Calculated properties

When LiKTe (space group P4/nmm) is calculated with G0W0 with spin-orbit coupling, the calculated E<sub>gap</sub> is 3.97 eV.
When Rb2Ni2(SeO3)3 (space group R3m) is calculated with r2SCAN+U, the calculated E<sub>gap</sub> is 3.92 eV.
When Li<sub>2</sub>MgC<sub>2</sub>O<sub>6</sub> (space group C2/m) is calculated with DFT-HSE06, the calculated minimum direct band gap is 6.79 eV.
When RbCaF3 (space group Pm-3m) is calculated with r2SCAN0, the magnetic moment is 0.00 μB/atom.
We ran r2SCAN+rVV10 on BiAuSrBa (space group F-43m) and found that its shear modulus is 18 GPa and its elastic modulus (E) is 48 GPa.
Experimentally, FeF3 (Fd-3m) has a volume of 17.20 Å³/atom (diffraction). When pyr-FeF<sub>3</sub> is calculated with r2SCAN+U, the volume is 17.4 Å³/atom.
When Lu<sub>2</sub>LiNaO<sub>4</sub> (space group Pmma) (metal: Li, role: anode) is calculated with DFT-r2SCAN, the average potential for lithium uptake down to 0.05 V is 0.48 V, the Li storage capacity down to 0.05 V is 60 mAh/g and the volume expansion on discharge to 0.05 V vs. Li metal is 33 %.
We ran DFT-r2SCAN on LaSr<sub>3</sub>P<sub>3</sub> (space group C2) and found that its magnetic moment is 0.00 μB/atom.
We ran DFT-PBE on YBaAgS<sub>3</sub> (space group Cmcm) and found that its ΔE<sub>f</sub> is -1.66 eV/atom.
We ran DFT-r2SCAN on ZnNiMg<sub>5</sub>Si<sub>3</sub> (space group P3m1) (nonmagnetic calculation) and found that its calculated E<sub>gap</sub> is 0.00 eV.
We ran r2SCAN+U on inverse spinel FeMn<sub>2</sub>O<sub>4</sub> (space group Imma) and found that its volume is 11.2 Å³/atom.
We ran DFT-r2SCAN on VAg<sub>3</sub>O<sub>4</sub> (space group P-1) (nonmagnetic calculation) and found that its calculated E<sub>gap</sub> is 1.60 eV.
We ran DFT-PBE on La2O2(TeO3) (space group Cc) and found that its volume is 16.9 Å³/atom.
When Nb<sub>2</sub>TiBr<sub>6</sub> (space group P1) is calculated with r2SCAN+D4, the ΔE<sub>f</sub> is -1.13 eV/atom.
When TiCoY<sub>2</sub>O<sub>6</sub> (space group P2<sub>1</sub>/c) is calculated with r2SCAN+U, the D<sub>calc</sub> is 5.55 g/cm^3.
We ran DFT-r2SCAN on PtLaGe (space group Amm2) and found that its D<sub>calc</sub> is 9.74 g/cm^3, its energy relative to competing phases is 15 meV per atom, its cohesive energy (E<sub>coh</sub>) is 5.69 eV/atom and its DOS at the Fermi level is 0.71 per eV per atom.
We ran DFT-PBE on NaSbF<sub>6</sub> (space group Fm-3m) and found that its D<sub>calc</sub> is 2.79 g/cm^3 and its cohesive energy (E<sub>coh</sub>) is 3.84 eV/atom.
When AgBaO<sub>2</sub>Cl (space group Cmcm) is calculated with r2SCAN+rVV10, the D<sub>calc</sub> is 4.96 g/cm^3 and the cohesive energy (E<sub>coh</sub>) is 4.12 eV/atom.
When B2O3 (phase not stated) is measured, the formation enthalpy is -1271.9 kJ/mol (single crystal, 298.15 K, fluorine combustion calorimetry). When B2O3 (space group P41212) is calculated with DFT-HSE06, the ΔE<sub>f</sub> is -2.45 eV/atom.
We ran DFT-r2SCAN on ZrCuSiAs-type FeSrAsF and found that its shear modulus is 39.8 GPa and its elastic modulus (E) is 100 GPa.
We ran r2SCAN+U on Mo<sub>7</sub>V<sub>3</sub>Al<sub>2</sub>O<sub>18</sub> (space group P3) and found that its largest site-resolved magnetic moment is 1.71 μ_B, its spontaneous magnetization is 0.04 T and its min(E<sub>non</sub>-FM) − E<sub>FM</sub> is -207 meV per magnetic atom.
We ran DFT-r2SCAN on perovskite TcCaO<sub>3</sub> and found that its ΔE<sub>f</sub> is -2.43 eV/atom.
We ran DFT-r2SCAN on ZrBaSiO<sub>5</sub> (space group C2/c) and found that its magnetic moment is 0.00 μB/atom.
When ReKO<sub>2</sub>F<sub>4</sub> (space group P-42<sub>1</sub>m) is calculated with DD-r2SCANH with spin-orbit coupling, the DD-r²SCANH E<sub>g</sub>(min. direct) − E<sub>g</sub>(fundamental) is 0.00 eV.
When Rh<sub>2</sub>Ga<sub>2</sub>Ba<sub>2</sub>F<sub>3</sub> (space group P4/nmm) is calculated with DFT-r2SCAN, the shear modulus is 36 GPa and the elastic modulus (E) is 94 GPa.
We ran DFT-PBE on Os<sub>2</sub>Hf (space group P6<sub>3</sub>/mmc) and found that its magnetic moment is 0.00 μB/atom.
We ran DFT-r2SCAN on Cd<sub>2</sub>PtEu (space group Cmcm) and found that its largest site-resolved magnetic moment is 6.75 μ_B, its spontaneous magnetization is 0.00 T, its unsigned degree of spin polarisation at E<sub>F</sub> is 0.0 % and its min(E<sub>non</sub>-FM) − E<sub>FM</sub> is -4 meV per magnetic atom.
When Bi<sub>2</sub>Ni (space group C2/m) is calculated with r2SCAN+rVV10, the magnetic moment is 0.00 μB/atom.
When Sc<sub>2</sub>B<sub>3</sub>C<sub>5</sub> (space group Amm2) is calculated with DFT-PBE, the ΔE<sub>f</sub> is -0.43 eV/atom.
When rhombohedral BiBaO<sub>3</sub> (space group R-3) is calculated with DFT-HSE06, the calculated minimum direct band gap is 1.83 eV.
We ran r2SCAN+rVV10 on AgInTe (space group Pnma) and found that its D<sub>calc</sub> is 7.14 g/cm^3, its cohesive energy (E<sub>coh</sub>) is 2.90 eV/atom and its DOS at the Fermi level is 0.007 per eV per atom.
We ran DFT-r2SCAN on BiClF8 (space group Cmcm) and found that its D<sub>calc</sub> is 3.89 g/cm^3, its energy relative to competing phases is 10 meV per atom and its cohesive energy (E<sub>coh</sub>) is 2.51 eV/atom.